Computed values

compound, space group, method, remark, result, measured
ordered Si0.5Ge0.5, "Pmm2, #25", PBE, without LO-TO splitting, ω_max(Γ) 461 cm-1, "Si0.5Ge0.5 (diamond-type random alloy, Fd-3m): highest zone-centre phonon 490 cm⁻¹ (film, 300 K, Raman scattering)"
Cd3Sb2, "Pn-3m, #224", r2SCAN, -, volume per atom 30.9 Å³/atom, -